DFT results

Li3Ag3Sn2 (space group Pmm2), Bi substituting for Sn (site 1 of 2), 1 in 8 / DFT (PBE) / DOS near E_F (about ±0.4 eV) 0.268 states/eV per atom
face-centered tetragonal In, (001) surface plane, 6.9 Å thin film / DFT (PBE) / mean distance to the closest neighbouring atom 3.362 angstrom / slab thickness between the outermost nuclei 4.599 angstrom
tetragonal SnSb (space group P4/mmm), (110) surface plane, 8.7 Å thin film / DFT (PBE) / mean distance to the closest neighbouring atom 2.941 angstrom / slab thickness between the outermost nuclei 7.048 angstrom / shortest interatomic distance 2.908 angstrom
wurtzite GaP / DFT (PBEsol) / cell parameter a 3.831 angstrom / lattice constant c 6.315 angstrom / calculated density 4.167 g/cm3 / mean distance to the closest neighbouring atom 2.351 angstrom / shortest interatomic distance 2.351 angstrom; vs lab value: GaP (F-43m): density 4.1297 g/cm³ (single crystal, 300 K); GaP (P63mc): a = 3.839, c = 6.34 Å (nanostructure, powder X-ray diffraction)